We ran LDA on ordered TaSe0.5S1.5 in P3m1, no. 156 and found that its average volume per atom is 18.3 Å^3/atom.
We ran PBEsol on ordered NiGe0.5Si0.5 in P21/m, no. 11 and found that its average volume per atom is 12.5 Å^3/atom.
When AlN in Fm-3m, no. 225 is calculated with SevenNet-0 (machine-learned potential), the average volume per atom is 8.4 Å^3/atom. Experimentally, AlN (P63mc) has a volume of 10.43 Å³/atom (diffraction).
When Cu2SeBr in R3m, no. 160 is calculated with MACE-MPA-0 (machine-learned potential), the average volume per atom is 22.6 Å^3/atom.
We ran AM05 on Au in Im-3m and found that its average volume per atom is 16.9 Å^3/atom. Experiment gives Au (Fm-3m) a volume of 16.88 Å³/atom (293 K, diffraction).
We ran r2SCAN+D3(BJ) on WMoS3Se in Cm and found that its average volume per atom is 18.6 Å^3/atom.
When chalcopyrite CaGeN2 is calculated with PBE+D3(BJ), the average volume per atom is 13.2 Å^3/atom.
We ran LDA on MgCdZn4O6 in Cm and found that its average volume per atom is 12.2 Å^3/atom.
When Zn3PbSn2As3P3 in Pmm2, no. 25 is calculated with PBE, the average volume per atom is 25.2 Å^3/atom.
When NaBiSe2 in I41/amd, no. 141 is calculated with LDA, the average volume per atom is 25.1 Å^3/atom.
We ran rev-vdW-DF2 on SrPbPI in R3m, no. 160 and found that its average volume per atom is 33.1 Å^3/atom.
When LuScOs4 in P63mc, no. 186 is calculated with r2SCAN, the average volume per atom is 16.9 Å^3/atom.